Calculated properties

At the BLYP level, the (11-20) surface of Pb2CdSeTe2 (P3m1) (10.9 Å film) shows an electron affinity χ of 3.56 eV. At the LDA level, a 2D form of Ga₂Mg₂S₂Se₃ shows an electron affinity χ of 4.41 eV. At the PBEsol level, the (010) surface of RbVO3 (Pbcm) (11.3 Å film) shows an electron affinity χ of 3.33 eV. At the HSE06 level, InCuS₂(110) surface (No. 62) (9.2 Å film) shows an electron affinity χ of 4.54 eV. In experiments on InCuS2 (chalcopyrite, I-42d), the electron affinity is 4.04 eV. At the LDA level, ZnHgS₂(112̄0) surface (No. 160) (7.9 Å film) shows an electron affinity χ of 4.49 eV. At the AM05 level, GeTe(100) surface (No. 83) (11.1 Å film) shows an electron affinity χ of 4.02 eV. Experimentally, GeTe (R3m) has an electron affinity of 4.2 eV (2e+20 carriers per cm³, from Al-Al2O3-GeTe junction, tunnelling). According to r2SCAN, Ga₂In₃P₃Sb₂(010) surface (No. 8) (4.2 Å film) has an electron affinity χ of 3.53 eV. According to r2SCAN, Mg₅CaAs₄(112̄0) surface (No. 164) (4.3 Å film) has an electron affinity χ of 3.07 eV. According to LDA, Pb₃S₂Se(010) surface (No. 71) (12.0 Å film) has an electron affinity χ of 3.60 eV. According to PBEsol, a slab model of the (001) surface of InI₂ (about 11 Å thick, with Br for the outermost I) has an electron affinity χ of 4.25 eV. According to HSE06, SrHOCl(112̄0) surface (No. 186) (6.2 Å film) has an electron affinity χ of 1.33 eV. At the PBEsol level, the (100) surface of BiF3 (Pnma) (16.3 Å film) shows an electron affinity χ of 3.09 eV. According to PBEsol, the (100) surface of Mg5Se4Te (I-4m2) (8.6 Å film) has an electron affinity χ of 3.54 eV. At the vdW-DF3-opt2 level, HgAg₂SI₂(100) surface (No. 36) (20.3 Å film) shows an electron affinity χ of 4.71 eV. According to SG4, pyrite-type PbO₂(110) surface (No. 205) (7.6 Å film) has an electron affinity χ of 6.62 eV. According to LDA, GaCdAsS(112̄0) surface (No. 160) (4.0 Å film) has an electron affinity χ of 3.58 eV. At the GAM level, HgP₂(100) surface (No. 33) (14.7 Å film) shows an electron affinity χ of 3.35 eV. According to LDA, Zn₃Se₂Te(100) surface (No. 119) (4.1 Å film) has an electron affinity χ of 3.48 eV. At the r2SCAN+D3(BJ) level, a 2D form of SnTiHfS₆ (No. 146) (1 layer) (remark: doubtful) shows an electron affinity χ of 5.91 eV. At the PBEsol+D3(BJ) level, GaAs(100) surface (No. 136) (13.8 Å film) shows an electron affinity χ of 4.18 eV. In the lab, GaAs (F-43m) shows an electron affinity of 4 eV (single crystal, (100) face, photoemission yield spectroscopy). According to r2SCAN, a slab model of the (100) surface of MoCs₂OF₅ (about 10 Å thick ({110} on the underlying cubic axes)) has an electron affinity χ of 3.46 eV. At the HISS level, TlPS₃(110) surface (No. 71) (10.2 Å film) shows an electron affinity χ of 3.27 eV. According to PBEsol, TiNaK₂OF₅(100) surface (No. 107) (5.9 Å film) has an electron affinity χ of 2.22 eV. At the r2SCAN+D3(BJ) level, a 2D form of Mo₃W₂S₄Se₆ (No. 8) (1 layer) shows an electron affinity χ of 4.01 eV. According to LDA, the (010) surface of Ba2CaUO6 (P21/c) (12.2 Å film) has an electron affinity χ of 3.57 eV. According to HSE06, the (110) surface of Cs2In2As2O (C2/m) (12.1 Å film) has an electron affinity χ of 2.05 eV. At the HSE12 level, Al₂InBAs₄(112̄0) surface (No. 160) (5.9 Å film) shows an electron affinity χ of 4.36 eV. According to HSE06, AlCu₂BSe₄(100) surface (No. 82) (5.4 Å film) (remark: doubtful: the cells may differ in a second way, such as a distortion that only some of them made, so their differences needn't come from the stated change) has an electron affinity χ of 4.21 eV. According to rev-vdW-DF2, B₂PSb(112̄0) surface (No. 160) (6.9 Å film) has an electron affinity χ of 4.88 eV. According to r2SCAN+D3(BJ), a sheet of ZrSe2 (R-3m) (1 layer) has an electron affinity χ of 5.12 eV. As measured, ZrSe2 (P-3m1) has an electron affinity of 5.02 eV ((001) face, photoemission threshold minus known band gap). According to HISS+SOC, a sheet of IrPS3Se (C2/m) (2 layers) has an electron affinity χ of 3.69 eV. At the r2SCAN+D3(BJ) level, a 2D form of Sb₄Se₃Te₃ (No. 8) (2 layers) (remark: doubtful) shows an electron affinity χ of 4.67 eV.